First-principles data

KSnSb in P63mc; PET-OMAD-S (machine-learned potential); V/N 35.6 Å³/atom [lab value: volume 35.89 Å³/atom (diffraction)]